B4PAsSb2 (Pmm2) (at 2 GPa) was studied in DFT (LDA), where its V/N equals 15 Å³/atom.

W4C2SiGe (P-6m2) was studied in DFT-PBEsol, where its V/N equals 13 Å³/atom.

zinc-blende cadmium telluride was studied in SCAN+rVV10, where its V/N equals 34 Å³/atom. In the lab, CdTe (F-43m) shows a volume of 34.01 Å³/atom (diffraction).

the Fe-Co compound Fe2Co (I4/mmm) (at 8 GPa) was studied in AM05, where its V/N equals 11 Å³/atom.

Within DFT-PBEsol, Rh2O3(II)-type gallium oxide (+2% biaxial strain in the (100) plane) is found to have a V/N of 10 Å³/atom. In the lab, unstrained Ga2O3 (C2/m) shows a volume of 10.44 Å³/atom (273 K, diffraction).

Ba2BiSb2 (Immm) was studied in DFT-HSE06, where its V/N equals 37 Å³/atom. In the lab, it shows a volume of 36.55 Å³/atom (293 K, diffraction).

Within AM05, the platinum aluminum gallium germanide Pt2AlGaGe2 (P-4m2) is found to have a V/N of 17 Å³/atom.

the Nb-Al compound NbAl (Cm) was studied in DFT-PBEsol, where its V/N equals 16 Å³/atom.

the W-Mo-Cr compound WMo2Cr (P4mm) was studied in MACE-MPA-0 (machine-learned potential), where its V/N equals 15 Å³/atom.

the gallium aluminum nitride GaAl5N6 (P3m1) (-3% uniaxial strain along [0001]) was studied in PET-OMat-S (machine-learned potential), where its V/N equals 11 Å³/atom.

the rubidium vanadium chloride RbVCl3 (P63/mmc) was studied in DFT-PBEsol (remark: not the ground state), where its V/N equals 24 Å³/atom. In the lab, it shows a volume of 25.77 Å³/atom (diffraction).

hexagonal cadmium selenide (-1.5% uniaxial strain along [11-20]) was studied in optB86b-vdW, where its V/N equals 29 Å³/atom. As measured, unstrained CdSe (P63mc) has a volume of 28.05 Å³/atom (diffraction).

the Mn-Fe-Zn compound Mn2FeZn (P4/mmm) was studied in DFT-PBEsol, where its V/N equals 12 Å³/atom.

Within DFT-PBEsol, ZnMg3S3Se (R3m) is found to have a V/N of 23 Å³/atom.

Within DFT-PBEsol, the gallium aluminum nitride GaAl2N3 (Imm2) is found to have a V/N of 11 Å³/atom.

the zirconium nickel oxide Zr3NiO (Cmcm) (+2% biaxial strain in the (001) plane) was studied in DFT-r2SCAN, where its V/N equals 16 Å³/atom.

Within AM05, rock-salt tin selenide is found to have a V/N of 27 Å³/atom. In experiments on SnSe (Fm-3m), the volume is 27.27 Å³/atom (diffraction).

the gold cadmium arsenide AuCdAs (P3m1) was studied in r2SCAN+rVV10, where its V/N equals 21 Å³/atom.

the Ti-V-Cu compound Ti2VCu (P42/mmc) was studied in DFT-HSE06, where its V/N equals 14 Å³/atom.

Within r2SCAN+D3(BJ), the barium aluminum tungsten oxide Ba3Al2WO9 (P-3m1) is found to have a V/N of 12 Å³/atom.

Within DFT-r2SCAN, the Pt-Au-Al compound PtAu2Al (I-4m2) is found to have a V/N of 16 Å³/atom.

Within r2SCAN+rVV10, the gold vanadium oxide AuVO3 (R-3) is found to have a V/N of 12 Å³/atom.

GaGeSb (P-3m1) was studied in DFT-r2SCAN, where its V/N equals 27 Å³/atom.

GaIn4As5 (Cm) was studied in DFT-HSE06, where its V/N equals 27 Å³/atom.

AgInTe2O8 (C2/m) was studied in DFT-PBEsol, where its V/N equals 16 Å³/atom.

Zr2Fe2Al (Immm) was studied in EAM (force field), where its V/N equals 17 Å³/atom.

the zirconium tin platinum selenide ZrSnPt3Se10 (P3m1) was studied in optB88-vdW, where its V/N equals 24 Å³/atom.

Within DFT-PBEsol, Ga2NAs (P3m1) is found to have a V/N of 17 Å³/atom.

SnGeSi2O8 (C2/m) was studied in DFT-r2SCAN, where its V/N equals 9 Å³/atom.

BaSrZn (P4/mmm) was studied in DFT-r2SCAN, where its V/N equals 41 Å³/atom.

the Sr-Hg-Sn compound SrHgSn (P63mc) (+1% uniaxial strain along [0001]) was studied in r2SCAN+SOC, where its V/N equals 29 Å³/atom.

the Sc-Co-In compound Sc3CoIn2 (P4/mmm) was studied in DFT (LDA), where its V/N equals 19 Å³/atom.